Computed values

Within PBE+D3(BJ), rhombohedral LiYPCl (space group R3m) (+2.25% biaxial strain in the (0001) plane) is found to have an atomic volume of 21.9 Å3/atom.
tetragonal PrNi2B2C (space group I4/mmm) (+2.4% biaxial strain in the (110) plane) was studied in SevenNet-0 (machine-learned potential), where its atomic volume equals 11.9 Å3/atom.
Measurements on unstrained Co3Sn2S2 (R-3m) find a volume of 15.54 Å³/atom (diffraction). Within PBE, shandite Co3Sn2S2 (+0.5% biaxial strain in the (0001) plane) is found to have an atomic volume of 15.9 Å3/atom.
Within PET-OMat-S (machine-learned potential), tetragonal Li4SrSe2I2 (space group P4/mmm) is found to have an atomic volume of 28.7 Å3/atom.
Within PBE, CoPtF4 (space group Cmmm) is found to have an atomic volume of 13.6 Å3/atom.
HfSnSe4 (space group P2/m) (at 4 GPa) was studied in PBE+D3(BJ), where its atomic volume equals 23.0 Å3/atom.
rhombohedral Bi2Sb2S3Te3 (space group R3m) (+1% biaxial strain in the (001) plane) was studied in LDA, where its atomic volume equals 28.0 Å3/atom.
Within PBEsol, orthorhombic CuSeO4 (space group Cmcm) (+1.5% uniaxial strain along [100]) is found to have an atomic volume of 12.0 Å3/atom.
Within PBE, tetragonal NiAg3 (space group I4/mmm) is found to have an atomic volume of 16.0 Å3/atom.
Experimentally, unstrained InSb (F-43m) has a volume of 33.85 Å³/atom (diffraction). Within CHGNet 0.3.0 (machine-learned potential), zinc-blende InSb (space group F-43m) (-0.5% uniaxial strain along [001]) is found to have an atomic volume of 36.7 Å3/atom.
Within SevenNet-l3i5 (machine-learned potential), orthorhombic WTi3O8 (space group C222) is found to have an atomic volume of 12.4 Å3/atom.
LaLuO3 (space group Pnma) (+0.8% biaxial strain in the (010) plane) was studied in MACE-MPA-0 (machine-learned potential), where its atomic volume equals 14.8 Å3/atom.
orthorhombic RuPdGe2 (space group Pmn21) (+0.75% biaxial strain in the (100) plane) was studied in RPBE, where its atomic volume equals 16.0 Å3/atom.
Within PBEsol, orthorhombic MgTiGeO5 (space group Amm2) is found to have an atomic volume of 11.1 Å3/atom.
In the lab, unstrained CoPt (P4/mmm) shows a volume of 13.34 Å³/atom (diffraction). Within PBEsol, L11 CoPt (space group R-3m) (-1.5% uniaxial strain along [0001]) is found to have an atomic volume of 12.9 Å3/atom.
monoclinic Li2ZrO3 (space group C2/c) (+3% biaxial strain in the (001) plane) was studied in PBE, where its atomic volume equals 10.9 Å3/atom.
In2AlN2As (space group Pm) (-0.8% biaxial strain in the (010) plane) was studied in MACE-MPA-0 (machine-learned potential), where its atomic volume equals 17.2 Å3/atom.
Within optB88-vdW, tetragonal In2AlAsSb2 (space group I-4m2) is found to have an atomic volume of 32.3 Å3/atom.
monoclinic MgCd2Zn3O6 (space group Cm) was studied in PBEsol, where its atomic volume equals 13.2 Å3/atom.
Within SevenNet-0 (machine-learned potential), orthorhombic RuIrGeSi (space group Pmn21) is found to have an atomic volume of 14.7 Å3/atom.
Measurements on BaTiO3 (Pm-3m) find a volume of 12.89 Å³/atom (diffraction). cubic BaTiO3 (started as Pmmm) was studied in rigid-ion Morse (force field), where its atomic volume equals 12.8 Å3/atom.
Within LDA+U, PbBi2TiO6 (space group R3) (+1% biaxial strain in the (0001) plane) is found to have an atomic volume of 14.6 Å3/atom.
Within PBE+D3(BJ), hexagonal TaMoS2Se2 (space group P-6m2) (-3% biaxial strain in the (0001) plane) is found to have an atomic volume of 18.3 Å3/atom.
SnGeSTe (space group R3m) (-2.4% biaxial strain in the (0001) plane) was studied in PBEsol, where its atomic volume equals 24.5 Å3/atom.
Within rigid-ion Morse (force field), rhombohedral BaAl2SnO6 (space group R32) (at 4.5 GPa) is found to have an atomic volume of 10.8 Å3/atom.
cubic V2FeSi (space group Fm-3m) was studied in PET-OMat-S (machine-learned potential) (remark: not the ground state), where its atomic volume equals 12.5 Å3/atom.
As measured, PbZrO3 (Pbam) at ambient pressure has a volume of 14.25 Å³/atom (300 K, diffraction). cubic PbZrO3 (space group Pm-3m) (at 20 GPa) was studied in PBE, where its atomic volume equals 13.2 Å3/atom.
Within PET-OMat-S (machine-learned potential), MgZnO2 (space group P3m1) (+1% biaxial strain in the (0001) plane) is found to have an atomic volume of 12.4 Å3/atom.
Within EAM (force field), D022 TiAl3 (space group I4/mmm) (at 1.5 GPa) (remark: doubtful: it relaxed to a cell whose proportions differ from the given one's by over 8%) is found to have an atomic volume of 16.5 Å3/atom.
tetragonal HfZrSi2O8 (space group I-4m2) (+3% biaxial strain in the (001) plane) was studied in MACE-MPA-0 (machine-learned potential), where its atomic volume equals 11.7 Å3/atom.
In the lab, NaTaO3 (Pm-3m) shows a volume of 12.15 Å³/atom (diffraction). Within PBE, cubic NaTaO3 (space group Pm-3m) is found to have an atomic volume of 12.5 Å3/atom.
Within MACE-MPA-0 (machine-learned potential), rhombohedral CaCNSb (space group R3m) (at 0.5 GPa) is found to have an atomic volume of 21.6 Å3/atom.